DFT results

Calculations on TiW2NbC2 (titanium tungsten niobium carbide) (space group Pm, No. 6) (with the lattice vectors of TiTa2NbC2) with HISS yield a calculated band gap of 0.0 eV.

Calculations on Ir3In2Al intermetallic (space group P4/mmm, No. 123) with r²SCAN yield a density of states within about 0.2 eV of the Fermi level of 0.306 states/eV per atom.

With r²SCAN+D4, we obtain for GaAl3PAsSb2 (space group Amm2, No. 38) a formation energy of -0.4 eV per atom.

With PBEsol, we obtain for CaIn2SnO6 (calcium indium tin oxide) (space group R3, No. 146) (-0.75% biaxial strain parallel to (10-10)) a static dielectric constant of 12.

Calculations on KLi2CuO2 (space group I4/mmm) with PBEsol yield an elastic constant C11 of 72.42 GPa, an elastic constant C12 of 50.56 GPa, an elastic constant C13 of 40.42 GPa, an elastic constant C33 of 65.28 GPa and an elastic constant C44 of -0.57 GPa.

With HSE06, we obtain for Bi2MoO6 (space group I-42m) a volume of 16 Å³ per atom. Experiment gives Bi2MoO6 (Pca21) a volume of 13.64 Å³/atom (diffraction).

With r²SCAN+D3(BJ), we obtain for SnHfS3Se (space group Cm, No. 8) (remark: without LO-TO splitting) a highest zone-center phonon frequency of 341 cm⁻¹.

Calculations on ordered PdIn0.5Al0.5 (space group P63/mmc, No. 194) with mBEEF yield a volume of 17 Å³ per atom.

Calculations on In3Ga5Se5S3 (space group P3m1) with LDA yield a mean electron effective mass of 0.11 electron masses.

Calculations on Rb4TlBr5 (rubidium thallium bromide) (space group I4, No. 79) with HSE06 yield a shear modulus (Hill average) of 6.63 GPa, a Young's modulus (Hill average) of 17.05 GPa, an elastic constant C11 of 27.28 GPa, an elastic constant C12 of 7.92 GPa, an elastic constant C13 of 4.75 GPa and an elastic constant C33 of 29.87 GPa.

Calculations on AcSCl (space group F-43m, No. 216) (+0.5% biaxial strain parallel to (111)) with HSE06 yield a calculated smallest direct gap of 4.826 eV, an energy relative to the unstrained cell of 0.336 meV/atom and a mean in-plane stress, positive in tension of 0.374 GPa.

Calculations on GaAl2InAsP3 (space group Pm, No. 6) with r²SCAN yield a density of 3.785 g/cm³, a mean distance to the nearest neighbour of 2.399 Å, a lattice constant a of 6.884 Å, a lattice constant b of 3.980 Å, a lattice constant c of 6.908 Å and a β of the conventional cell of 109.6 °.